First-principles data

| crystal | space group | theory | volume [Å³/atom] | measured |
|---|---|---|---|---|
| ErPdSi | Pmmn | DFT (r2SCAN) | 18.2 | - |
| RhZnZr6 | R-3 | DFT (r2SCAN) | 20.5 | - |
| C16H10S2 | P-1 | r2SCAN+rVV10 | 11.1 | - |
| Cl6CuKNp | P-31c | r2SCAN+U+rVV10 | 28.6 | - |
| Zr4GaSn | P4/mcc | DFT (r2SCAN) | 21.6 | - |
| K3Mg2Br7 | Cmmm | r2SCAN+rVV10 | 30.4 | - |
| BaLaMg4 | F-43m | DFT (r2SCAN) | 30.9 | - |
| Ag2F8KSn | P2/m | DFT (r2SCAN) | 15.5 | - |
| La2Ni4PdSi3 | P-4m2 | DFT (r2SCAN) | 16.4 | - |
| ordered CsIn0.5Ga0.5Br3 | Fm-3m | r2SCAN+rVV10 | 34.7 | - |
| AgLaPb2S4 | Cmcm | r2SCAN+rVV10 | 24.8 | - |
| GeIrO6Sr | P-31c | DFT (r2SCAN) | 13.4 | - |
| Ba8PdSn2 | C2/m | DFT (r2SCAN) | 44.3 | - |
| Cs2SrPbSb2 | Ibam | r2SCAN+rVV10 | 44.7 | - |
| InLa8Sc2 | C2/m | DFT (r2SCAN) | 33.5 | - |
| AlNb3(PO4)6 | R3 | DFT (r2SCAN) | 13.8 | - |
| SrMg | C2/m | DFT (r2SCAN) | 37.0 | - |
| Cl6HgLiPa | P-31c | r2SCAN+rVV10 | 33.8 | - |
| AgMnPt2 | P4/mmm | DFT (r2SCAN) | 15.4 | - |
| Fe2RhSi | P4mm | DFT (r2SCAN) | 12.0 | - |
| Ga3Ni2Y | Cmcm | DFT (r2SCAN) | 15.7 | - |
| thallium selenoiodide (Tl6SeI4) | P4/mnc | r2SCAN+rVV10 | 36.7 | volume = 37.04 Å³/atom (diffraction) |
| KSe3YZn | Cmcm | r2SCAN+rVV10 | 26.8 | - |
| Br6CdMgPb | P-31c | r2SCAN+rVV10 | 30.2 | - |